Simulation summary

With r²SCAN+rVV10, we obtain for GdAg14Cd6GaSn6Te14Se14 [#1] (remark: the magnetic order is undecided) a largest atomic moment of 6.98 μB, a magnetisation of 0.05 T and a lead of parallel spins over the best other order of 0.0 meV per magnetic atom.
With r2SCAN, we obtain for LiGdCu8Sb6F48 [#148] (remark: the magnetic order is undecided) a largest atomic moment of 6.84 μB, a magnetisation of 0.01 T and a lead of parallel spins over the best other order of 0.0 meV per magnetic atom.
Calculations on CoIrAl2 [#225] with r2SCAN yield a largest atomic moment of 0.93 μB, a magnetisation of 0.00 T, a size of the spin polarisation at Fermi level of 0.00 % and a lead of parallel spins over the best other order of -64 meV per magnetic atom.
Calculations on Ni4RuBe4Te [P4/nmm] with r2SCAN (remark: the magnetic order is undecided) yield a largest atomic moment of 0.36 μB, a magnetisation of 0.01 T, a size of the spin polarisation at Fermi level of 1 % and a lead of parallel spins over the best other order of -1 meV per magnetic atom.
With r2SCAN, we obtain for CrCoB8 [#18] a largest atomic moment of 0.93 μB, a magnetisation of 0.00 T, a size of the spin polarisation at Fermi level of 0.00 % and a lead of parallel spins over the best other order of -11 meV per magnetic atom.
Calculations on V17Si40 [#1] with r2SCAN (remark: the magnetic order is undecided) yield a largest atomic moment of 0.14 μB, a magnetisation of 0.02 T, a size of the spin polarisation at Fermi level of 6 % and a lead of parallel spins over the best other order of 0.0 meV per magnetic atom.
Calculations on LiZn6Mo16TcO56 [#1] with r2SCAN (remark: the magnetic order is undecided) yield a largest atomic moment of 2.08 μB.
Calculations on Mn9Al [#4] with r2SCAN (remark: the magnetic order is undecided) yield a largest atomic moment of 3.80 μB, a magnetisation of 0.00 T, a size of the spin polarisation at Fermi level of 0.00 % and a lead of parallel spins over the best other order of -278 meV per magnetic atom.
With r²SCAN+rVV10, we obtain for Ce4Bi2O [I4/mmm] (remark: the magnetic order is undecided) a largest atomic moment of 1.30 μB, a magnetisation of 0.43 T, a size of the spin polarisation at Fermi level of 61 % and a lead of parallel spins over the best other order of -17 meV per magnetic atom.
With r2SCAN, we obtain for Sr3Ru5O15(O2) [#2] a largest atomic moment of 1.41 μB, a magnetisation of 0.00 T and a lead of parallel spins over the best other order of -200.8 meV per magnetic atom.
Calculations on Fe2Pd [Fd-3m] with r2SCAN yield a largest atomic moment of 2.91 μB, a magnetisation of 1.78 T, a size of the spin polarisation at Fermi level of 52 % and a lead of parallel spins over the best other order of 183 meV per magnetic atom.
Calculations on Mo3MnSi8 [#12] with r2SCAN yield a largest atomic moment of 1.31 μB, a magnetisation of 0.00 T, a size of the spin polarisation at Fermi level of 0.00 % and a lead of parallel spins over the best other order of -29 meV per magnetic atom.
Calculations on O3-LiFeO2 with r²SCAN+U yield a largest atomic moment of 4.01 μB, a magnetisation of 0.00 T and a lead of parallel spins over the best other order of -3 meV per magnetic atom. In experiments on LiFeO2 (tetragonal, I41/amd), the ordered moment is 4.5 μB (for Fe, 77 K).
Calculations on CsCo3PtO8 [#194] with r2SCAN yield a largest atomic moment of 0.87 μB, a magnetisation of 0.00 T, a size of the spin polarisation at Fermi level of 99 % and a lead of parallel spins over the best other order of -34 meV per magnetic atom.
With r2SCAN, we obtain for Co16Al14SiB [#8] a largest atomic moment of 0.64 μB, a magnetisation of 0.00 T and a size of the spin polarisation at Fermi level of 0.00 %.
With r²SCAN+U, we obtain for SrMnO3 [#166] a largest atomic moment of 2.51 μB, a magnetisation of 0.00 T and a lead of parallel spins over the best other order of -80 meV per magnetic atom. When SrMnO3 (cubic, Pm-3m) is measured, the ordered moment is 2.6 μB (for Mn, 77 K).
Calculations on Mg6NiFeO8 [#71] with r²SCAN+U yield a largest atomic moment of 3.46 μB, a magnetisation of 0.00 T and a lead of parallel spins over the best other order of -3 meV per magnetic atom.
Calculations on Fe3Ge2O8 [Cmce] with HSE06 yield a largest atomic moment of 4.02 μB, a magnetisation of 0.00 T and a lead of parallel spins over the best other order of -6 meV per magnetic atom.
With HSE06, we obtain for RbCu9MgMnSb4S13 [#5] (remark: the magnetic order is undecided) a largest atomic moment of 4.26 μB, a magnetisation of 0.09 T and a lead of parallel spins over the best other order of 0.0 meV per magnetic atom.
Calculations on HfMn [#221] with r2SCAN yield a largest atomic moment of 3.29 μB, a magnetisation of 0.78 T, a size of the spin polarisation at Fermi level of 59 % and a lead of parallel spins over the best other order of 4 meV per magnetic atom.
Calculations on hexagonal close-packed Ni with r2SCAN yield a largest atomic moment of 0.79 μB, a magnetisation of 0.80 T, a size of the spin polarisation at Fermi level of 81 % and a lead of parallel spins over the best other order of 39 meV per magnetic atom. In the lab, Ni (Fm-3m) shows an ordered moment of 0.6 μB (for Ni, reduced to saturation at 0 K). In the lab, Ni (fcc, Fm-3m) shows a saturation magnetisation of 0.641 T (0 K, bulk).
With r²SCAN+U, we obtain for MgFeO2 [#14] a largest atomic moment of 3.46 μB, a magnetisation of 0.00 T and a lead of parallel spins over the best other order of -2 meV per magnetic atom.
With PBEsol, we obtain for KLiCo2Ga5 [I4/mcm] (remark: the magnetic order is undecided) a largest atomic moment of 0.36 μB, a magnetisation of 0.05 T, a size of the spin polarisation at Fermi level of 3 % and a lead of parallel spins over the best other order of 0.0 meV per magnetic atom.
With r2SCAN, we obtain for CsSc4FeOsTe2 [#25] a largest atomic moment of 1.62 μB, a magnetisation of 0.00 T, a size of the spin polarisation at Fermi level of 0.00 % and a lead of parallel spins over the best other order of -17 meV per magnetic atom.